{"formula": "Tl2NbO3F", "sg": "I4mm", "xc": "vdW-DF2", "remark": "without LO-TO splitting", "top zone-centre optical mode [1/cm]": 719}
{"formula": "K₄CdZnSn₂", "sg": "C2/m", "xc": "MACE-MPA-0 (machine-learned potential)", "remark": "without LO-TO splitting", "top zone-centre optical mode [1/cm]": 196}
{"formula": "Zr₃Ge₄", "sg": "Cmcm", "xc": "MACE-MPA-0 (machine-learned potential)", "remark": "without LO-TO splitting", "top zone-centre optical mode [1/cm]": 254}
{"formula": "Mn₅Si₂Al", "sg": "I4/mmm", "xc": "MACE-MPA-0 (machine-learned potential)", "remark": "without LO-TO splitting", "top zone-centre optical mode [1/cm]": 305}
{"formula": "CsRbNa₄As₂", "sg": "Pmm2", "xc": "MACE-MPA-0 (machine-learned potential)", "remark": "without LO-TO splitting", "top zone-centre optical mode [1/cm]": 200}
{"formula": "Ti₅NbRu₆", "sg": "Immm", "xc": "PET-OMAD-S (machine-learned potential)", "remark": "without LO-TO splitting", "top zone-centre optical mode [1/cm]": 312}
{"formula": "cubic double perovskite BYNO", "case": "under biaxial strain of +1.6% in the (001) plane", "xc": "PBEsol", "remark": "without LO-TO splitting", "top zone-centre optical mode [1/cm]": 785, "experimental value": "unstrained Ba2YNbO6 (Fm-3m): highest zone-centre phonon = 806 cm⁻¹ (powder, Raman)"}
{"formula": "C₁₆H₆N₄O₄", "sg": "P2₁", "case": "at 1.5 GPa", "xc": "rVV10", "remark": "without LO-TO splitting", "top zone-centre optical mode [1/cm]": 3224}
{"formula": "HgPbSe", "sg": "P3m1", "xc": "r2SCAN", "remark": "without LO-TO splitting", "top zone-centre optical mode [1/cm]": 132}
{"formula": "NbNi₄Al", "sg": "F4̄3m", "xc": "PET-OMat-S (machine-learned potential)", "remark": "without LO-TO splitting", "top zone-centre optical mode [1/cm]": 417}
{"formula": "MgV₃N", "sg": "Pm3̄m", "xc": "PBEsol", "remark": "without LO-TO splitting", "top zone-centre optical mode [1/cm]": 687}
{"formula": "WS2", "case": "sheet, -1% biaxial strain in its plane", "xc": "WC", "remark": "without LO-TO splitting", "top zone-centre optical mode [1/cm]": 439}
{"formula": "PbNb₂S₆", "sg": "P3̄1m", "xc": "SevenNet-l3i5 (machine-learned potential)", "remark": "without LO-TO splitting", "top zone-centre optical mode [1/cm]": 352}
{"formula": "Ru₂CuAl", "sg": "P4/mmm", "xc": "PBEsol", "remark": "without LO-TO splitting", "top zone-centre optical mode [1/cm]": 353}
{"formula": "NbPt", "sg": "Pm3̄m", "xc": "PET-OMAD-S (machine-learned potential)", "remark": "without LO-TO splitting", "top zone-centre optical mode [1/cm]": 60}
{"formula": "KAgH₃", "sg": "I4/mmm", "xc": "PBEsol", "remark": "without LO-TO splitting", "top zone-centre optical mode [1/cm]": 1345}
{"formula": "TiPt2Al", "sg": "P4/mmm", "case": "-2% biaxial strain in the (001) plane", "xc": "PBEsol", "remark": "without LO-TO splitting", "top zone-centre optical mode [1/cm]": 359}
{"formula": "Cd₇Se₆Te", "sg": "R3m", "xc": "MACE-MPA-0 (machine-learned potential)", "remark": "without LO-TO splitting", "top zone-centre optical mode [1/cm]": 181}
{"formula": "C₂₈H₁₄Cl₂N₄", "sg": "P1̄", "case": "under biaxial strain of +2.25% in the (001) plane", "xc": "r2SCAN+D3(BJ)", "remark": "without LO-TO splitting", "top zone-centre optical mode [1/cm]": 3202}
{"formula": "Ca₃Zn₃Hg", "sg": "Imm2", "xc": "PET-OMAD-S (machine-learned potential)", "remark": "without LO-TO splitting", "top zone-centre optical mode [1/cm]": 183}
{"formula": "GaAl₃P₃Bi", "sg": "R3m", "xc": "HISS+SOC", "remark": "without LO-TO splitting", "top zone-centre optical mode [1/cm]": 422}
{"formula": "Nb4Mo3Co2", "sg": "P-3m1", "xc": "PBEsol", "remark": "without LO-TO splitting", "top zone-centre optical mode [1/cm]": 231}
{"formula": "AgSn₄", "sg": "Ccce", "xc": "HSE06", "remark": "without LO-TO splitting", "top zone-centre optical mode [1/cm]": 145}
{"formula": "tetragonal perovskite barium titanate", "case": "-1.2% [110] uniaxial strain", "xc": "PBEsol", "remark": "without LO-TO splitting", "top zone-centre optical mode [1/cm]": 522, "experimental value": "unstrained BaTiO3 (P4mm): highest zone-centre phonon = 519 cm⁻¹ (polycrystal, Raman)"}
{"formula": "pseudocubic Si₃P₄", "sg": "P4̄3m", "xc": "PBEsol", "remark": "without LO-TO splitting", "top zone-centre optical mode [1/cm]": 505, "experimental value": "Si3P4 (P-43m): highest zone-centre phonon = 494 cm⁻¹ (nanostructure, infrared absorption)"}
{"formula": "RuRhNiIr", "sg": "Cmm2", "xc": "PET-OMat-S (machine-learned potential)", "remark": "without LO-TO splitting", "top zone-centre optical mode [1/cm]": 235}
{"formula": "Hg₃ZnS₄", "sg": "Amm2", "xc": "PBEsol", "remark": "without LO-TO splitting", "top zone-centre optical mode [1/cm]": 301}
{"formula": "Ac2SeTeH2", "sg": "P-3m1", "xc": "PBEsol", "remark": "without LO-TO splitting", "top zone-centre optical mode [1/cm]": 955}
{"formula": "Nb₃Pd₄Si₄", "sg": "Immm", "xc": "MACE-MPA-0 (machine-learned potential)", "remark": "without LO-TO splitting", "top zone-centre optical mode [1/cm]": 436}
{"formula": "FrAg₂CuSe₂", "sg": "C2/m", "xc": "PET-MAD-S 1.6 (machine-learned potential)", "remark": "doubtful: it relaxed to a cell whose proportions differ from the given one's by over 8%; without LO-TO splitting", "top zone-centre optical mode [1/cm]": 292}
{"formula": "Ti2PtAl3", "sg": "Cmmm", "xc": "EAM (force field)", "remark": "doubtful: it relaxed to a cell whose proportions differ from the given one's by over 8%; without LO-TO splitting", "top zone-centre optical mode [1/cm]": 297}
{"formula": "ZrTaMo₆", "sg": "Amm2", "xc": "MACE-MPA-0 (machine-learned potential)", "remark": "without LO-TO splitting", "top zone-centre optical mode [1/cm]": 232}